Computed values

TaNb<sub>4</sub>N<sub>5</sub> in P-6m2, No. 187, neutral N vacancy (VN) (site 3 of 3), 40 atoms/cell by DFT (PBE) => density of states within about 0.4 eV of the Fermi level 0.237 states/eV per atom
wurtzite germanium carbide, (10-10) surface plane, d<sub>slab</sub> = 14.0 Å, hydrogen termination by DFT-LDA => ionization potential 4.39 eV
AgZn<sub>2</sub>InSe<sub>4</sub> in P1, No. 1, substitutional Sn impurity at the In site (SnIn), substituted fraction x = 1/4 by r2SCAN meta-GGA (remark: doubtful: the moment doesn't fit the electron count, so bands are partly filled on this k-mesh) => net spin moment of the cell 0.833 μB, largest spin moment on one atom 0.128 μB
MgGeO3 in C2/m, (001) surface, 11.8 Å film by DFT (PBE) => surface energy 0.85 J/m2
Zn<sub>3</sub>Al<sub>5</sub> in P2/m, No. 10 by WC => density of states within about 0.4 eV of the Fermi level 0.324 states/eV per atom
Bi<sub>2</sub>TaNbO<sub>8</sub> in Pm, No. 6 by DFT-LDA (remark: doubtful) => electron effective mass 1.06 m_e
Ti<sub>4</sub>Pt<sub>4</sub>SiGe<sub>3</sub> in P-43m, No. 215 by MACE-MPA-0 (machine-learned potential) => bulk modulus 166 GPa
PtPdSi<sub>2</sub> in Pmc2<sub>1</sub>, No. 26, substitutional As impurity at the Si site (AsSi) (next to 4 Pd, 2 Pt and 2 Si), doped with 25% arsenic, biaxially strained by +2.4% in the ordered crystal's own (010) plane by r2SCAN meta-GGA => density of states within about 0.4 eV of the Fermi level 0.312 states/eV per atom
Mn<sub>2</sub>Fe<sub>2</sub>Co in C2/m, No. 12, (100) surface plane, thickness t = 17.2 Å by RPBE (remark: doubtful: it includes the strain energy of another functional's geometry) => surface energy 2.53 J/m2
Hg<sub>4</sub>Se<sub>3</sub>S in P-43m, No. 215 by HSE06 hybrid DFT (remark: doubtful: it includes the strain energy of another functional's geometry) => energy of mixing from HgS and HgSe in the F-43m structure 5.695 meV/atom
KAuF<sub>4</sub> (potassium tetrafluoroaurate) in I4/mcm, No. 140, neutral native F interstitial (F<sub>i</sub>), 24 atoms/cell by PBE+D3(BJ) => net spin moment of the cell 1 μB, largest spin moment on one atom 0.438 μB
HfZr<sub>2</sub>S<sub>6</sub> in P-3m1, No. 164, substitutional Bi impurity at the Hf site (BiHf), substituted fraction x = 1/4 by DFT (PBEsol) (remark: doubtful: it includes the strain energy of another functional's geometry) => substitution energy 5.40 eV
SnCl<sub>4</sub> (tin tetrachloride) in P2/c, No. 13 by PBE+D3(BJ) => formation energy -1.02 eV/atom
Cs<sub>3</sub>TaO<sub>8</sub> in I-42m, No. 121, substitutional F impurity at the O site (FO) (site 1 of 2), substituted fraction x = 1/16 by r2SCAN meta-GGA => substitution energy -2.74 eV
HfO2 in Pca21, (100) surface, 10.4 Å film by HSE06@PBE => computed smallest direct gap 5.910 eV [measured: bulk HfO2 (monoclinic, P21/c): smallest direct gap = 5.61 eV (powder, 300 K, diffuse reflectance)]
zinc-blende InSb in F-43m, (110) surface, 4.6 Å film by HSE06 hybrid DFT => ionization potential 5.16 eV [measured: ionisation energy = 4.84 eV (single crystal, (110) face, 1x1 surface)]